ordered Hg0.5Zn0.5S [R3m], at p = 6 GPa
functional: Stillinger-Weber (force field)
remark: without LO-TO splitting
highest zone-center phonon frequency: 481 cm⁻¹

MgAl3 [Cmmm], -1.5% biaxial strain in the (001) plane
functional: MEAM (force field)
remark: without LO-TO splitting
highest zone-center phonon frequency: 339 cm⁻¹

Al2NP [P3m1]
functional: MACE-MPA-0 (machine-learned potential)
remark: without LO-TO splitting
highest zone-center phonon frequency: 642 cm⁻¹

MgSnO3 (magnesium metastannate) [R-3], using the MgTiO3 cell parameters
functional: rigid-ion Morse (force field)
remark: without LO-TO splitting
highest zone-center phonon frequency: 823 cm⁻¹

tetragonal perovskite barium metatitanate, -1% biaxial strain parallel to (001)
functional: PBEsol
remark: without LO-TO splitting
highest zone-center phonon frequency: 543 cm⁻¹
lab value: unstrained BaTiO3 (tetragonal perovskite, P4mm): highest zone-centre phonon = 520 cm⁻¹ (powder, 300 K, Raman spectroscopy)

ordered Ga0.5Al0.5As0.5Sb0.5 [P3m1]
functional: PBEsol
remark: without LO-TO splitting
highest zone-center phonon frequency: 327 cm⁻¹

B1 In2 Sb3 [I-4m2]
functional: PBEsol
remark: without LO-TO splitting
highest zone-center phonon frequency: 462 cm⁻¹

PtTe2 (platinum ditelluride), 2D form
functional: PET-OMAD-S (machine-learned potential)
remark: without LO-TO splitting
highest zone-center phonon frequency: 188 cm⁻¹